First-principles data

We ran r2SCAN+SOC on tantalum titanium carbide (TaTi2C3) (P-3m1) (remark: doubtful: it includes the strain energy of another functional's geometry) and found that its E_f is -0.99 eV atom⁻¹.

We ran HSE06 hybrid DFT on Bi2Ge3O9 (P63/m) and found that its E_f is -1.54 eV atom⁻¹.

We ran r2SCAN+SOC on the Ti-Ir compound Ti3Ir (Fm-3m) and found that its E_f is -0.56 eV atom⁻¹.

When MgGa2Se3Te (C2) is calculated with vdW-DF-cx (remark: doubtful: it includes the strain energy of another functional's geometry), the E_f is -0.66 eV atom⁻¹.

As measured, TaPd3 (I4/mmm) has a formation enthalpy of -144.4 kJ/mol (direct synthesis calorimetry at 1473 K). When the Ta-Pd compound TaPd3 (Pmmn) is calculated with PET-OMat-S (machine-learned potential), the E_f is -0.50 eV atom⁻¹.

When NaVO3 (C2/c) is measured, the formation enthalpy is -1147 kJ/mol (monoclinic, 298 K). When alpha-NaVO3 is calculated with DFT (PBEsol), the E_f is -2.33 eV atom⁻¹.

When SrAuZn2Sn (I4mm) is calculated with r2SCAN+SOC (remark: doubtful: it includes the strain energy of another functional's geometry), the E_f is -0.50 eV atom⁻¹.

We ran AM05 on the Co-Ni compound CoNi (Pnma) (remark: doubtful: it includes the strain energy of another functional's geometry) and found that its E_f is 0.00 eV atom⁻¹.